Simulation summary

* VTiP₂Te₆ [C2, monoclinic]: r2SCAN+rVV10 total magnetic moment per atom 0.13 Bohr magnetons per atom
* HfZr3N4 [R-3m]: DFT-PBEsol electronic DOS in a window of about ±0.4 eV centered on the Fermi energy 0.303 states/eV per atom
* MoSeTe [Pmma, orthorhombic], two-dimensional crystal, 2 layers: GLLB-SC conduction-band effective mass 0.68 m_0
* BiSbSe₂Te, two-dimensional crystal: revPBE+D3(BJ) (remark: doubtful) ionization energy 5.10 eV
* beta-TaNO [P21/c], (001) surface, 5.1 Å film: HSE06@PBE electron affinity 4.06 eV
* AgNi₃Al₄ [R3̄m, rhombohedral]: EAM (force field) (remark: doubtful: it relaxed to a cell whose proportions differ from the given one's by over 8%) second-order elastic constant C44 34.49 GPa, maximum phonon frequency at Γ (simulation cell) 341.4 cm-1, isotropic Poisson ratio (VRH) 0.342, polycrystalline longitudinal sound velocity 5.394 km/s, transverse elastic wave velocity in the polycrystal 2.642 km/s, Debye temperature from elastic wave velocities 359.9 K
* CdIn [P4/nmm]: LDA (VWN) electronic DOS in a window of about ±0.2 eV centered on the Fermi energy 0.402 states/eV per atom
* Hf₂S₃Se [P3m1, trigonal], neutral Vac_Se, 24-atom cell, from the pure elements: DFT-PBE (remark: doubtful: it includes the strain energy of another functional's geometry) energy of formation 3.24 eV
* Sn₂SiGeO₈ [Immm, orthorhombic]: DFT-PBE conduction-band effective mass 0.18 m_0
* GaIn₇Al₄N₁₂ [P3m1, trigonal], neutral Vac_Al (site 1 of 2), 24-atom cell: DFT (r2SCAN) calculated HOMO-LUMO gap 0.497 eV
* NbHfCN(112̄0) [P3m1, trigonal], 6.2 Å film: DFT-PBE electronic DOS in a window of about ±0.2 eV centered on the Fermi energy 0.588 states/eV per atom
* FeAlCo₂ [P4/mmm, tetragonal]: DFT-PBE cell volume per atom 11.6 Å^3/atom
* TiZrPb₂O₆(010) [Amm2, orthorhombic], 4.0 Å film: DFT (LDA) electron affinity 4.08 eV
* BaSrO2, (11-20) film, about 8 Å thick ({110} on the underlying cubic axes): HSE06@PBE calculated minimum direct energy gap 3.084 eV
* Cr₃Nb₂TaN₆ [P31m, trigonal]: DFT (r2SCAN) crystallographic density Dx 7.034 g cm⁻³, mean NN distance 1.938 Å, lattice parameter along the a axis 5.460 Å, unit-cell edge length c 5.548 Å, average distance from Nb to its 4 nearest neighbors 2.096 Å, average distance from Ta to its 4 nearest neighbors 2.055 Å
* AlB2-type TaB₂ [P6/mmm, hexagonal]: DFT-PBEsol cell volume per atom 9.1 Å^3/atom; vs observed: volume 8.93 Å³/atom (diffraction)